Calculated properties

Q: What does DFT (r2SCAN) give for IrSbS in Pca2$_{1}$ (T = 600 K)?
A: The lattice thermal conductivity (a) is 10 W/(m K), the lattice thermal conductivity (b) is 9.0 W/(m K) and the lattice thermal conductivity (c) is 10 W/(m K).

Task: estimate the r2SCAN+rVV10 result for BaIn$_{2}$Se$_{2}$S$_{2}$ in Cccm (T = 300 K).
Answer: lattice thermal conductivity (a) 3.6 W/(m K), lattice thermal conductivity (b) 2.1 W/(m K) and lattice thermal conductivity (c) 2.1 W/(m K)

Q: What does r2SCAN+U give for MgMn2GaO6 in P1 (at 600 K)?
A: The lattice thermal conductivity (a) is 5.2 W/(m K), the lattice thermal conductivity (b) is 5.1 W/(m K) and the lattice thermal conductivity (c) is 5.5 W/(m K).

Task: estimate the r2SCAN+rVV10 result for ScSb$_{3}$Te$_{6}$ in R-3m (T = 300 K).
Answer: lattice thermal conductivity (a) 1.9 W/(m K), lattice thermal conductivity (b) 1.9 W/(m K) and lattice thermal conductivity (c) 0.63 W/(m K)

Task: estimate the DFT (r2SCAN) result for copper ruthenium fluoride (CuRuF$_{6}$) in P-1 (T = 300 K).
Answer: lattice thermal conductivity (a) 5.9 W/(m K), lattice thermal conductivity (b) 4.4 W/(m K) and lattice thermal conductivity (c) 8.4 W/(m K)

Q: What does r2SCAN+U give for BaMn2V2O8 in I41/acd (at 300 K)?
A: The lattice thermal conductivity is 2.0 W/(m K), the isotopically pure lattice thermal conductivity is 2.0 W/(m K), the lattice thermal conductivity in 100 nm grains is 1.7 W/(m K), the lattice thermal diffusivity is 0.82 mm²/s, the isochoric heat capacity is 2.41 MJ/(m³ K) and the heat capacity weighted anharmonic linewidth percent of frequency is 2.7.

Q: What does r2SCAN+rVV10 give for ScH$_{2}$Br in R-3m (T = 300 K)?
A: The lattice thermal conductivity is 6.9 W/(m K), the isotopically pure lattice thermal conductivity is 7.0 W/(m K), the lattice thermal conductivity in 100 nm grains is 5.0 W/(m K), the lattice thermal diffusivity is 3.8 mm²/s, the isochoric heat capacity is 1.83 MJ/(m³ K) and the heat capacity weighted anharmonic linewidth percent of frequency is 2.9.

Task: estimate the r2SCAN+rVV10 result for niobium bromide (NbBr$_{4}$) in C2/m (T = 300 K).
Answer: lattice thermal conductivity (a) 0.69 W/(m K), lattice thermal conductivity (b) 4.3 W/(m K) and lattice thermal conductivity (c) 0.69 W/(m K)

Task: estimate the DFT (r2SCAN) result for orthorhombic Cu$_{3}$AsS$_{4}$ (T = 300 K).
Answer: lattice thermal conductivity 4.7 W/(m K), isotopically pure lattice thermal conductivity 4.7 W/(m K), lattice thermal conductivity in 100 nm grains 2.4 W/(m K), lattice thermal diffusivity 2.2 mm²/s, isochoric heat capacity 2.09 MJ/(m³ K) and heat capacity weighted anharmonic linewidth percent of frequency 3.5
As measured, it has a thermal conductivity of 3.02 W/(m K) (300 K).

Q: What does DFT (r2SCAN) give for ZnPtTeO$_{6}$ in P-31c (T = 600 K)?
A: The lattice thermal conductivity (a) is 5.6 W/(m K), the lattice thermal conductivity (b) is 5.6 W/(m K) and the lattice thermal conductivity (c) is 2.7 W/(m K).

Task: estimate the DFT (r2SCAN) result for black dioptase (CuSiO3) in R-3 (at 300 K).
Answer: lattice thermal conductivity 7.5 W/(m K), isotopically pure lattice thermal conductivity 7.6 W/(m K), lattice thermal conductivity in 100 nm grains 4.3 W/(m K), lattice thermal diffusivity 4.3 mm²/s, isochoric heat capacity 1.76 MJ/(m³ K) and heat capacity weighted anharmonic linewidth percent of frequency 1.1

Task: estimate the DFT (r2SCAN) result for ThNF in R-3m (at 600 K).
Answer: lattice thermal conductivity 4.1 W/(m K), isotopically pure lattice thermal conductivity 4.1 W/(m K), lattice thermal conductivity in 100 nm grains 3.1 W/(m K), lattice thermal diffusivity 1.6 mm²/s, isochoric heat capacity 2.51 MJ/(m³ K) and heat capacity weighted anharmonic linewidth percent of frequency 3.7

Q: What does r2SCAN+rVV10 give for InAsSe in Pnma (T = 600 K)?
A: The lattice thermal conductivity (a) is 2.0 W/(m K), the lattice thermal conductivity (b) is 4.9 W/(m K) and the lattice thermal conductivity (c) is 0.46 W/(m K).

Task: estimate the DFT (r2SCAN) result for barium magnesium oxide (Ba$_{2}$MgO$_{3}$) in C2/c (T = 300 K).
Answer: lattice thermal conductivity 2.1 W/(m K), isotopically pure lattice thermal conductivity 2.1 W/(m K), lattice thermal conductivity in 100 nm grains 1.6 W/(m K), lattice thermal diffusivity 1.0 mm²/s, isochoric heat capacity 2.01 MJ/(m³ K) and heat capacity weighted anharmonic linewidth percent of frequency 3.8

Task: estimate the DFT (r2SCAN) result for Ca$_{3}$ZnON$_{2}$ in P4/mmm (T = 600 K).
Answer: lattice thermal conductivity 4.5 W/(m K), isotopically pure lattice thermal conductivity 4.6 W/(m K), lattice thermal conductivity in 100 nm grains 3.5 W/(m K), lattice thermal diffusivity 1.7 mm²/s, isochoric heat capacity 2.58 MJ/(m³ K) and heat capacity weighted anharmonic linewidth percent of frequency 4.2

Q: What does r2SCAN+U give for barium cobalt tin oxide (BaCo$_{2}$Sn$_{2}$O$_{7}$) in C2/m (T = 300 K)?
A: The lattice thermal conductivity (a) is 4.2 W/(m K), the lattice thermal conductivity (b) is 4.0 W/(m K) and the lattice thermal conductivity (c) is 3.0 W/(m K).